Calculations on cubic Cu2S in #224 with GW (G0W0 from PBE) yield a calculated Eg of 1.79 eV. In experiments on Cu2S (phase not stated), the band gap is 1.2 eV (0 K).

Calculations on tetragonal Na5CoSO2 in #123 (-1.5% biaxial strain parallel to (001)) with vdW-DF-cx yield a maximum site-projected spin moment of 1.702 μB.

With PET-OMat-S (machine-learned potential), we obtain for Ca2TiReO6 in Fm-3m a cell volume per atom of 12.1 Å³/atom.

Calculations on hexagonal ordered Sn1.5Si1.5N4 in #174 with PBEsol yield a calculated Eg of 1.44 eV.

Calculations on rhombohedral ZnWO3 in #167 with PBE yield a DOS within ~0.2 eV of EF of 0.450 states/eV per atom.

Calculations on Ta in Im-3m with PBE yield a DOS within ~0.2 eV of EF of 1.342 states/eV per atom, an average band velocity magnitude at EF of 5.907 10⁵ m/s, an arithmetic mean of the Voigt and Reuss shear moduli of 68.97 GPa, a Young's modulus E in the Hill approximation of 185.1 GPa, an elastic stiffness c11 of 267.9 GPa and an elastic stiffness c12 of 158.4 GPa. Experiment gives it a shear modulus of 68.9 GPa (293 K, isotropic aggregate), a Young's modulus of 186 GPa (wire), a C11 of 260.9 GPa (single crystal, 300 K) and a C12 of 160 GPa (bcc, single crystal).

Calculations on tetragonal HfZr2NbO8 in #115 with PBE (remark: doubtful: it includes the strain energy of another functional's geometry) yield a heat of formation of -3.13 eV/atom.

With r2SCAN, we obtain for rock salt CsF a calculated lowest direct band-gap energy E_dir of 6.226 eV.

Calculations on TaWMo2Se8 in Pmm2 (+2.4% biaxial strain in the (010) plane, other dimensions held) with PBE+D3(BJ) yield a strain-induced change in total energy of 15.06 meV per atom and an avg. in-plane stress (+ = tension) of 4.851 GPa.

With PBEsol, we obtain for GeZrO4 in P21/c a cell volume per atom of 11.2 Å³/atom. Experiment gives GeZrO4 (I41/a) a volume of 10.41 Å³/atom (diffraction).

With SevenNet-0 (machine-learned potential), we obtain for rhombohedral Sc2InGaS6 in #146 an arithmetic mean of the Voigt and Reuss shear moduli of 24.57 GPa, a Young's modulus E in the Hill approximation of 66.56 GPa, an elastic stiffness c11 of 113.4 GPa, an elastic stiffness c12 of 65.30 GPa, an elastic stiffness c13 of 55.06 GPa and an elastic stiffness c33 of 109.8 GPa.

Calculations on cubic Ca3PF3 in #221 with PET-MAD-S 1.6 (machine-learned potential) yield a lowest ω_opt(Γ) (< 0 if imaginary) of -144.3 cm-1.

Calculations on trigonal Mo2Re2S7Se in #156 (biaxially strained by +4.5% in the (0001) plane, cell otherwise fixed) with PBE+D3(BJ) yield a calculated Eg of 0.00 eV.

With PBE, we obtain for TiMo3N4 in P-3m1 a DOS within ~0.2 eV of EF of 0.401 states/eV per atom.

Calculations on rhombohedral La2Ag17 in #166 with PET-OMat-S (machine-learned potential) yield a lowest ω_opt(Γ) (< 0 if imaginary) of 32.02 cm-1.

Calculations on hexagonal TiNbCo6 in #187 with MACE-MPA-0 (machine-learned potential) yield a bulk modulus B0 of 205 GPa.